DFT results

Task: estimate the TPSS result for PSSe2Y4 (No. 10).
Answer: density of states within about 0.2 eV of the Fermi energy 0.367 states/eV per atom

Task: estimate the HSE06 result for CuAg3Si2Se6 (P1) (at 4 GPa).
Answer: calculated electronic band gap 1.32 eV

Q: What does PET-OMAD-S (machine-learned potential) give for HfS8Sn2Zr (No. 12)?
A: The lowest zone-center optical phonon frequency (negative if imaginary) is 38.86 1/cm.

Task: estimate the CHGNet 0.3.0 (machine-learned potential) result for Ni2O6ScTa (No. 146).
Answer: bulk modulus 135 GPa

Q: What does PBEsol give for AlGaGe2Mn2 (No. 74) (no spin)?
A: The length of lattice vector a is 5.572 Å, the b-axis length is 5.566 Å, the unit cell dimension c is 11.09 Å, the calculated density is 6.798 g/cc and the average nearest-neighbor distance is 2.467 Å.

Q: What does N12-SX give for Cu4ZnCdSi2S4Se4 (P1)?
A: The calculated Eg^dir is 2.026 eV.

Q: What does r2SCAN+rVV10 give for Co2HfSi2 (No. 139) (+2% uniaxial strain along [110])?
A: The density of states within about 0.2 eV of the Fermi energy is 0.490 states/eV per atom.

Q: What does PBEsol give for Fe2GeMnSi (No. 6)?
A: The density of states within about 0.4 eV of the Fermi energy is 0.931 states/eV per atom, the spin polarization P close to the Fermi level is -24.06 %, the largest single-site spin moment (m_max) is 2.448 μB and the energy relative to the ordered P2/m structure is 0.204 meV atom⁻¹.

Task: estimate the r2SCAN+D3(BJ) result for NbS6SnTi (No. 163) (remark: doubtful: the average over energy may be far from the value at the Fermi level itself, and can even change the other way).
Answer: density of states within about 0.4 eV of the Fermi energy 0.255 states/eV per atom

Q: What does PET-OMAD-S (machine-learned potential) give for CCd2LaOs2 (No. 123)?
A: The elastic constant C44 is 75.06 GPa, the Poisson's ratio νH in the Hill approximation is 0.283, the speed of sound (longitudinal, polycrystalline) is 4.724 km s⁻¹, the transverse elastic wave velocity in the polycrystal is 2.600 km s⁻¹ and the elastic-constant Debye temperature TD is 331.7 K.

Q: What does HSE06 give for At2Sn (No. 186)?
A: The calculated electronic band gap is 1.56 eV.

Task: estimate the SG4 result for GaSiSnY (No. 123).
Answer: density of states within about 0.2 eV of the Fermi energy 0.405 states/eV per atom

Task: estimate the HSE06 result for Y2Mo2O7 (Fd-3m).
Answer: net spin moment 0.36 μB/atom

Task: estimate the MS1 result for Pd6Pt (No. 12).
Answer: density of states within about 0.2 eV of the Fermi energy 1.877 states/eV per atom

Task: estimate the r2SCAN result for RhMgIn3 (Pm-3m).
Answer: calculated electronic band gap 0.00 eV

Q: What does PBEsol give for RuTa3W2 (No. 65)?
A: The ΔEf is -0.22 eV/atom.

Task: estimate the r2SCAN+D3(BJ) result for O (P42/mnm) (at 2 GPa).
Answer: largest single-site spin moment (m_max) 0.831 μB and median optical excitation energy 15.13 eV

Q: What does HSE06 give for O9V4 (No. 62) (+1% uniaxial strain along [010]) (remark: doubtful: the cells may be in different spin or electronic states, so their differences needn't come from the stated change)?
A: The elastic strain energy is -2.520 meV atom⁻¹ and the uniaxial tensile stress (negative in compression) is 2.669 GPa.

Task: estimate the vdW-DF-cx result for Ni6PdPt2Ru3 (No. 25).
Answer: density of states within about 0.4 eV of the Fermi energy 1.682 states/eV per atom

Q: What does MS-PBEl give for Pd3Pt3NiSn (Amm2)?
A: The density of states within about 0.2 eV of the Fermi energy is 1.233 states/eV per atom.

Task: estimate the PBEsol result for Sr2Mg2ZnHg3Si4 (Cm) (on the lattice of Sr2Mg2ZnCu3Si4).
Answer: elastic-constant Debye temperature TD 305.8 K

Q: What does PET-OMAD-S (machine-learned potential) give for Bi3Sc4Se (No. 65)?
A: The average volume per atom is 24.6 Å^3/atom.

Task: estimate the r2SCAN result for yttrium oxyorthosilicate (Y2SiO5) (No. 62).
Answer: average volume per atom 14.9 Å^3/atom
In experiments on Y2SiO5 (C2/c), the volume is 13.32 Å³/atom (diffraction).

Task: estimate the PBEsol result for Ta7Ti3 (No. 12).
Answer: average volume per atom 17.2 Å^3/atom